Simulation summary

compound & symmetry & system & method & remark & result & measured \\
\hline
Mn₅Ti₃ & No. 229 & - & RPA@PBEsol & doubtful: it includes the strain energy of another functional's geometry & E_f -0.2 eV per atom & - \\
Al₄Cu₂Ni₃Pt(112̄0) surface & No. 156 & 8.0-Å-thick slab & r2SCAN+rVV10 & - & density of states N(E) averaged over approximately EF ± 0.2 eV 0.497 states/eV per atom & - \\
Ga₂ZnAuBa(100) surface & No. 119 & 6.9-Å-thick slab & r2SCAN & - & average nearest-neighbour interatomic distance 2.739 Å; film thickness measured between the outermost atomic centers 4.942 Å; minimum nearest-neighbour distance 2.512 Å & - \\
TiWPt2Al4 & Pmm2 & neutral Al vacancy (site 2 of 4), 32-atom cell & LDA & - & density of states N(E) averaged over approximately EF ± 0.4 eV 0.629 states/eV per atom & - \\
In₃YLa₂Se₄S₂ & No. 2 & - & PBEsol & - & V/N 28 Å³ per atom & - \\
Hf₃N₄(101̄1) surface & No. 166 & 14.6-Å-thick slab & HSE06 & - & γ_surf 1.0 J/m^2 & - \\
Re₂Ta₉Si₁₆ & No. 5 & pair arrangement: intermediate & PET-OMAD-S (machine-learned potential) & - & pair association energy (negative favors association) -0.581 eV & - \\
Nb4B2SnS & P-6m2 & - & PET-MAD-S 1.6 (machine-learned potential) & - & C44 129.8 GPa; Poisson's ratio (Hill) 0.250; isotropic aggregate VP 6.163 km/s; speed of sound (shear waves, polycrystal) 3.560 km/s; Debye temperature ΘD from the average sound velocity 472.6 K & - \\
InSiO₃(112̄0) surface & No. 162 & 9.5-Å-thick slab & HISS & - & electron affinity χ 4.0 eV & - \\
Y4S3O4 & Amm2 & As substituting for O (site 2 of 3), 1 in 12 & r2SCAN & - & total spin magnetic moment of the cell 1 μ_B; maximum site-projected spin moment 0.460 μ_B & - \\
Ni₉CeSi₂ & No. 141 & - & PBEsol & - & E_f -0.5 eV per atom & - \\
Bi₂AuAs & - & (11-20) film, ~10 Å thick, indexed on the ordered crystal's axes, outermost Au replaced by Ag & v2-sregTM & - & density of states N(E) averaged over approximately EF ± 0.2 eV 0.417 states/eV per atom & - \\
Y₈Si₃Te₃Se & No. 166 & neutral Se antisite on the Si site (SeSi), 30-site supercell & LDA & - & density of states N(E) averaged over approximately EF ± 0.4 eV 0.437 states/eV per atom & - \\
Mn₄W₂GeSi & No. 123 & - & PBEsol+DMFT & - & largest persistent d-electron local moment in the paramagnet 0.201 μ_B; largest instantaneous d-shell magnetic moment 1.876 μ_B; quasiparticle mass renormalisation 1.274 & - \\
SrPo & Fm-3m & - & PBEsol & - & V/N 39 Å³ per atom & volume = 39.23 Å³/atom (diffraction) \\
Zn₂SnRb₂Te₄(010) surface & No. 12 & 4.4-Å-thick slab & r2SCAN & - & γ_surf 0.2 J/m^2 & - \\